Computed values

ilmenite-type lithium metaniobate (space group R3̄), point defect Alᵢ
functional: r2SCAN
remark: with one Li atom pushed out of its site
single-Al insertion potential: 0.22 V
effective volume of one added aluminum atom: -9.5 Å³

tetragonal Rh₂CoSn (space group I4/mmm)
functional: r2SCAN
maximum on-site magnetic moment: 2.13 Bohr magnetons
saturation magnetization: 0.55 T
abs((N_↑ − N_↓)/(N_↑ + N_↓)) at EF: 21 %
experiment: saturation moment per atom 0.61 μB

Pb24O23Se (space group Amm2)
functional: HSE06+D3
theoretical band gap with SOC: 1.85 eV
D_calc: 9.45 g/cm3
decomposition energy ΔEd (compound minus competing phases): 35 meV/atom

TaBO4 (space group I41/amd)
functional: r2SCAN
remark: without LO-TO splitting
maximum zone-center phonon frequency (no LO-TO splitting): 1003 cm-1

orthorhombic chromium(III) vanadate
functional: r2SCAN+U
shear modulus μ: 63 GPa
modulus of elasticity in tension: 159 GPa

orthorhombic silicon monoselenide (space group Pnma)
functional: r2SCAN+D4
shear modulus μ: 18 GPa
modulus of elasticity in tension: 43 GPa

tetragonal ZrIr₂Si₂ (space group P4/nmm)
functional: r2SCAN
D_calc: 11.24 g/cm3
decomposition energy ΔEd (compound minus competing phases): 11 meV/atom
cohesive energy: 6.86 eV per atom
density of states at the Fermi level: 0.55 per eV per atom

foordite tin niobate
functional: r2SCAN
K0: 112 GPa

trigonal thallous tungstate (space group P3̄m1)
functional: r2SCAN
enthalpy of formation: -1.75 eV per atom
experiment: Tl2WO4 (phase not stated): formation enthalpy -1159 kJ/mol (298 K)

cubic ordered ZnSe₀.₂₅S₀.₇₅ (space group P4̄3m)
functional: DD-r2SCANH with spin-orbit coupling
theoretical band-gap energy: 3.49 eV

Bi3TeSe3 (space group P21/m)
functional: r2SCAN+rVV10
shear modulus μ: 10 GPa
modulus of elasticity in tension: 27 GPa

tetragonal NbRh(101) slab (space group P4/mmm)
functional: r2SCAN
DFT-r2SCAN adsorption energy of atomic hydrogen: -0.895 eV

orthorhombic Sc₂Mo (space group Cmcm)
functional: r2SCAN
maximum on-site magnetic moment: 0.87 Bohr magnetons
saturation magnetization: 0.00 T
abs((N_↑ − N_↓)/(N_↑ + N_↓)) at EF: 0.00 %
min(E_non-FM) − EFM: -16 meV per magnetic atom

monoclinic BaBi₂O₄ (space group C2/m), point defect Po_Bi
functional: the study of a defect in HSE06 (with r2SCAN+rVV10's lattice and size correction)
EA − E_VBM of the defect (HSE06): 2.85 eV
HSE06 ionization energy of the deepest defect level, measured from the nearer band edge: 0.93 eV
EC − ED of the dopant (HSE06): 0.93 eV

trigonal Ti₂NbC₃(101̄2) slab (space group P3̄m1)
functional: the study of adsorption in HSE06+D4 (starting from r2SCAN's structures)
hydrogen adsorption energy E_ads at the HSE06-D4 level: -0.47 eV

monoclinic KLuMnWO₆ (space group P2₁)
functional: r2SCAN+U
cell volume per atom: 12.4 Å^3/atom

zircon-type scandium orthoarsenate(100) slab (space group I4₁/amd)
functional: HSE06, as a correction to r2SCAN+rVV10
ionization energy (HSE06): 9.25 eV
electron affinity (EA) from the HSE06 hybrid functional: 3.21 eV

orthorhombic Sr₂Bi₂Se₅ (space group Pnma)
functional: r2SCAN+rVV10
shear modulus μ: 15 GPa
modulus of elasticity in tension: 40 GPa

cubic CuAl₅S₈ (space group F4̄3m)
functional: r2SCAN
enthalpy of formation: -1.18 eV per atom

orthorhombic Sc₂Co₃Ge₅(010) slab (space group Cmc2₁), no spin
functional: r2SCAN
work function φ: 4.45 eV

CuInTe2 (space group I-42d)
functional: r2SCANh
theoretical minimum direct band gap: 1.02 eV
D_calc: 5.96 g/cm3
decomposition energy ΔEd (compound minus competing phases): -52 meV/atom
experiment: band gap 0.95 eV, density 6.1 g/cm³ (chalcopyrite)

hexagonal AlHf₄N₃(101̄3) slab (space group P6₃/mmc)
functional: r2SCAN
specific surface energy: 2.18 J/m2

orthorhombic Sr₇Cu₈VO₁₆ (space group Imm2)
functional: r2SCAN+U
shear modulus μ: 52 GPa
modulus of elasticity in tension: 135 GPa

tetragonal Ni₆CuAl (space group P4/mmm)
functional: r2SCAN
enthalpy of formation: -0.17 eV per atom

tetragonal CaTi₂Ir₂ (space group I4/mmm)
functional: r2SCAN+rVV10
D_calc: 9.00 g/cm3
decomposition energy ΔEd (compound minus competing phases): 9 meV/atom
cohesive energy: 6.20 eV per atom
density of states at the Fermi level: 0.79 per eV per atom

pyrochlore Tl₂Mn₂O₇
functional: HSE06
cell volume per atom: 10.9 Å^3/atom

ThGeO4 (space group I41/a)
functional: r2SCAN
elongation of the Wulff shape: 1
ECS flatness: 1.14
percentage of total facet area from the dominant form in the equilibrium morphology: 36 %
mean surface energy of the equilibrium morphology: 1.22 J/m2
formation energy of a 5 nm nanoparticle: -2.885 eV per atom
sphericity of the Wulff shape: 0.96

monoclinic CsCuPdSe₅ (space group P2₁/m)
functional: r2SCAN+rVV10
enthalpy of formation: -0.51 eV per atom

monoclinic MnMo₁₇N₃₆(001) slab (space group Cm)
functional: r2SCAN
remark: may be polar
specific surface energy: 1.90 J/m2

cubic titanium(IV) selenide (space group Fd3̄m)
functional: r2SCAN
cell volume per atom: 22.6 Å^3/atom
experiment: TiSe2 (P-3m1): volume 21.60 Å³/atom (diffraction)

BaGe7N10 (space group Pc)
functional: HSE06
theoretical minimum direct band gap: 3.94 eV
theoretical band gap with SOC: 3.85 eV
D_calc: 5.21 g/cm3
decomposition energy ΔEd (compound minus competing phases): 30 meV/atom

Cu2MgSiS4 (space group I-42m)
functional: the study of doping limits (r2SCAN+rVV10, against HSE06's band edges)
VBM-referenced Fermi energy at the hole-doping limit: 0.15 eV
E_CBM − E_pin for n-type doping: 1.91 eV
lower of the n-type and p-type doping limits: 0.15 eV